Calculated properties

| formula | symmetry | case | measured | method | atomic volume [Å³/atom] |
|---|---|---|---|---|---|
| CrAlScFeTe$_{6}$ | Cm | - | - | r²SCAN+rVV10 | 30.2 |
| GaHg$_{4}$BiS$_{4}$ | F$\bar{4}$3m | - | - | r²SCAN+rVV10 | 34.8 |
| PdNbS$_{3}$ | P2/m | - | - | r²SCAN+rVV10 | 19.0 |
| SnS$_{3}$ | P2$_{1}$/m | - | - | r²SCAN+rVV10 | 31.3 |
| Bi$_{2}$S$_{3}$ | P2$_{1}$/m | NSP calculation | Bi2S3 (Pnma): volume = 25.11 Å³/atom (diffraction) | r²SCAN+rVV10 | 25.9 |
| TcHo$_{4}$Rb$_{4}$Ge | P$\bar{1}$ | - | - | r2SCAN | 48.3 |
| Sn$_{2}$InI$_{5}$ | I4/mcm | - | - | HSEsol | 35.4 |
| BaLaSn2N3 | C2/m | - | - | r2SCAN | 21.1 |
| PbSr$_{4}$O$_{6}$ | R$\bar{3}$c | - | - | HSE06 | 16.0 |
| NbScMg$_{2}$O$_{6}$ | R3 | - | - | r2SCAN | 11.0 |
| Al$_{3}$C | P2$_{1}$/c | - | - | r2SCAN | 13.8 |
| Cu3Au-type PbPd$_{3}$ | - | - | volume = 16.16 Å³/atom (diffraction) | PBEsol | 16.4 |
| Bi2ZnZrO6 | R3 | - | - | r²SCAN+rVV10 | 13.5 |
| HfGaN$_{2}$ | P3m1 | - | - | r2SCAN | 12.0 |
| TiCuS$_{2}$ | P2/m | - | - | r²SCAN+rVV10 | 16.2 |
| WO$_{2}$ | Pbcn | - | WO2 (P21/c): volume = 11.09 Å³/atom (diffraction) | r²SCAN+U | 11.7 |
| C$_{14}$H$_{6}$N$_{6}$Se | P2$_{1}$ | - | - | r²SCAN+D4 | 10.7 |
| CoNbF6 | I4/m | - | - | r²SCAN+U | 13.2 |
| Ga3O2N | Pmma | - | - | r2SCAN | 13.0 |
| SnGaSbSe$_{5}$ | P2$_{1}$/m | - | - | r²SCAN+rVV10 | 26.6 |
| VSr$_{3}$O$_{5}$ | Pnma | - | - | r²SCAN+U | 15.1 |
| SnIrCo$_{2}$ | P$\bar{3}$ | - | - | r2SCAN | 15.3 |
| Fe5CoPt2 | R-3m | - | - | r2SCAN | 13.0 |
| ZrScS$_{2}$ | P6$_{3}$/mmc | - | - | r²SCAN+rVV10 | 17.7 |
| Ti$_{3}$C | P$\bar{3}$m1 | - | - | r2SCAN | 14.5 |
| GaNb$_{6}$Ca | Cmcm | - | - | r2SCAN | 19.9 |
| Mg3MoO6 | R3 | - | - | r2SCAN | 10.5 |
| MgTe | Pm-3n | - | MgTe (P63mc): volume = 32.42 Å³/atom (diffraction) | r²SCAN+rVV10 | 41.5 |
| V$_{2}$O$_{3}$ | Pna2$_{1}$ | - | V2O3 (R-3c): volume = 9.88 Å³/atom (diffraction) | r²SCAN+U | 10.7 |
| Sn$_{3}$TiO$_{5}$ | P$\bar{1}$ | - | - | r²SCAN+rVV10 | 16.4 |
| TaC$_{2}$O$_{6}$ | P$\bar{1}$ | - | - | r²SCAN+rVV10 | 13.3 |
| CuYS$_{2}$ | P2$_{1}$/c | - | CuYS2 (Pnma): volume = 21.06 Å³/atom (diffraction) | r²SCAN+rVV10 | 18.3 |